PBE+D3(BJ) predicts that platinum nickel oxide (PtNiO4) (space group C2/m) ((100) plane strained biaxially by -3%) has a cell length a of 9.114 angstrom, a unit-cell edge length b of 2.907 angstrom, a length of lattice vector c of 5.013 angstrom, a ρ of 8.113 g/cm³, a mean distance to the closest neighbouring atom of 1.903 angstrom and a shortest O–neighbor distance in the first coordination shell of 1.872 angstrom.

PBE predicts that HoNi5As3 (space group Cmcm) has a cell length a of 3.671 angstrom, a unit-cell edge length b of 12.19 angstrom and a length of lattice vector c of 11.73 angstrom.

PBEsol gives merenskyite (palladium ditelluride) (ε_[1-100] = +1%, uniaxial) a cell length a of 4.062 angstrom, a length of lattice vector c of 5.069 angstrom, a ρ of 8.350 g/cm³, a mean distance to the closest neighbouring atom of 2.698 angstrom, a shortest Pd–neighbor distance in the first coordination shell of 2.698 angstrom and a longest Pd–X distance (X = first-shell neighbor) of 2.700 angstrom. Experiment gives unstrained PdTe2 (Cd(OH)2 type, P-3m1) a = 4.037, c = 5.126 Å (293 K, X-ray powder diffraction). Experiment gives unstrained PdTe2 (CdI2 type, P-3m1) a density of 8.29 g/cm³ (polycrystal).

PBE gives scandium manganese germanide (ScMn6Ge6) (space group P6/mmm) (ε_[1-100] = +3%, uniaxial) a cell length a of 5.232 angstrom, a length of lattice vector c of 8.058 angstrom, a ρ of 7.175 g/cm³, a mean distance to the closest neighbouring atom of 2.537 angstrom, a shortest Ge–neighbor distance in the first coordination shell of 2.500 angstrom and a longest Ge–X distance (X = first-shell neighbor) of 2.730 angstrom. Experimentally, unstrained ScMn6Ge6 (P6/mmm) has a = 5.177, c = 8.084 Å.

PBEsol predicts that RuIrGeSi (space group P4mm) has a cell length a of 2.898 angstrom, a length of lattice vector c of 6.366 angstrom, a ρ of 12.23 g/cm³ and a mean distance to the closest neighbouring atom of 2.536 angstrom.

PBE predicts that rubidium indium titanium oxide (RbInTi2O6) (space group I-42m) (at 4 gigapascals) has a cell length a of 5.457 angstrom, a length of lattice vector c of 7.827 angstrom, a ρ of 5.586 g/cm³ and a mean distance to the closest neighbouring atom of 2.075 angstrom.

PBEsol predicts that MnVCS (space group P3m1) ((0001) plane strained biaxially by +2.4%) has a cell length a of 2.996 angstrom, a length of lattice vector c of 11.22 angstrom, a ρ of 5.708 g/cm³, a mean distance to the closest neighbouring atom of 2.169 angstrom, a shortest C–neighbor distance in the first coordination shell of 2.074 angstrom and a longest C–X distance (X = first-shell neighbor) of 2.151 angstrom.

PBEsol gives Ca2VN3 (space group C2/c) (at 6 GPa) a cell length a of 5.409 angstrom, a unit-cell edge length b of 10.17 angstrom, a length of lattice vector c of 11.35 angstrom, a ρ of 3.687 g/cm³, a mean distance to the closest neighbouring atom of 1.963 angstrom and a shortest N–neighbor distance in the first coordination shell of 1.730 angstrom. Experimentally, Ca2VN3 (C2/c) has a = 5.595, b = 10.41, c = 11.622 Å (powder, 293 K, diffraction, on the paper's own axes).